Simulation summary

SG4 gives Cu3PSe4 in P-43m, #215 a D(E) averaged from about 0.2 eV below to about 0.2 eV above EF of 0.338 states/eV per atom.
BEEF-vdW predicts that NbS2 in R-3m, #166 (under an applied pressure of 0.5 GPa) has a D(E) averaged from about 0.2 eV below to about 0.2 eV above EF of 0.638 states/eV per atom and an average Fermi velocity of 4.095 10⁵ m/s.
DFT-PBEsol gives Co3Fe2Mn in P2/m, #10 a net magnetic moment μ of 0.75 Bohr magnetons per atom.
SevenNet-0 (machine-learned potential) gives C3F3La2O9Y in Amm2, #38 a highest Γ-point phonon frequency of the simulation cell of 1453 cm⁻¹.
DFT-HSE06 predicts that Au3KNa2PSb in R3m, #160 has a cell volume per atom of 25.5 Å³ per atom.
When PbSe (Fm-3m) is measured, the volume is 28.71 Å³/atom (diffraction). rVV10 predicts that rock-salt PbSe in Fm-3m has a cell volume per atom of 30.4 Å³ per atom.
r2SCAN+rVV10 predicts that Cl3OW in Cmcm, #63 (remark: doubtful: two programs disagree under rVV10) has a lattice parameter along the a axis of 12.04 Å.
In the lab, unstrained P2SiZn (I-42d) shows a smallest direct gap of 2.96 eV (298 K). DD-r2SCANH predicts that chalcopyrite-type P2SiZn ((100) biaxial strain, ε = +2%) has a calculated smallest direct gap of 2.119 eV.
DFT-PBEsol gives In2AlAsSb2 in I-4m2 (+1.5% biaxial strain in the (001) plane) a lowest zone-center optical phonon frequency (negative if imaginary) of 44.19 cm⁻¹, an average κL at 300 K of 11.84 W/m-K, a lattice thermal conductivity perpendicular to the c axis at 300 K of 13.10 W/m-K and an isotropic average of the lattice thermal conductivity tensor at 300 K in the absence of isotopic disorder of 11.90 W/m-K.
DFT-PBEsol predicts that Cd2HgS4Zn in R3m, #160 has a directional harmonic mean hole mass ⟨1/mh*⟩⁻¹ of 0.223 m0, a shear modulus (VRH average) of 19.24 GPa, a Young's modulus (Voigt–Reuss–Hill average) of 52.46 GPa, an elastic tensor component C11 of 92.22 GPa and an elastic tensor component C12 of 48.86 GPa.
Experiment gives Al2BaO4 (P6322) a volume of 14.88 Å³/atom (diffraction). DFT-PBEsol gives Al2BaO4 in Ama2, #40 a cell volume per atom of 14.7 Å³ per atom.
DFT-r2SCAN gives Ta2FeCoNi4 in Cmmm a Fe–neighbour distance averaged over the 12 closest atoms of 2.587 Å.
HSE06+D3 predicts that F6Se in Im-3m, #229 (under an applied pressure of 8 GPa) has a lattice parameter along the a axis of 5.559 Å, a mass density of 3.731 g/cm^3, a mean nearest-neighbor separation of 1.680 Å and a mean bond length between the Se site and its 6 nearest neighbours of 1.680 Å.
DFT-PBEsol gives CaGaP in P4/nmm, #129 a ΔEf of -0.72 eV per atom.
DFT-PBEsol gives GaO4V in Cmcm, #63 a bulk modulus of 104 GPa.
PET-OMat-S (machine-learned potential) gives rock-salt InP in Fm-3m (-2.25% uniaxial strain along [111]) a lowest zone-center optical phonon frequency (negative if imaginary) of 136.8 cm⁻¹.